compound  space group  case  method  result  observed
ordered W0.5Mo0.5Al2  F222  -  SevenNet-l3i5 (machine-learned potential)  lowest optical-branch frequency at the BZ center (negative for an imaginary mode) -64.12 cm⁻¹  -
Ca2Ge  Fm-3m  (001) plane strained biaxially by +4.5%  PBE  mean atomic volume 33.7 A^3/atom  unstrained Ca2Ge (P63mc): volume 31.39 Å³/atom (diffraction)
Mg3N8W2Zn3  Pm  (001) plane strained biaxially by +1.5%  PBE  directional harmonic mean hole mass ⟨1/m_h*⟩⁻¹ 1.353 mₑ  -
epsilon-Cu3Sb  Pmmn  -  PBE  calculated band gap E_g 0.00 eV  -
O4TiV  P2  -  PET-OMat-S (machine-learned potential)  lowest optical-branch frequency at the BZ center (negative for an imaginary mode) -25.48 cm⁻¹  -
NiO6Si2Tl2  Fdd2  -  PBE+U  lattice parameter a 7.853 Å; cell parameter along the b axis 23.91 Å; cell length c 7.532 Å  -
NaNbO6Sb2  P4mm  -  LDA  heat of formation -1.93 eV/atom  -
Mo2S2SeTe  P3m1  +2% uniaxial strain along [11-20], other dimensions held  SCAN  calculated band gap E_g 0.19 eV  -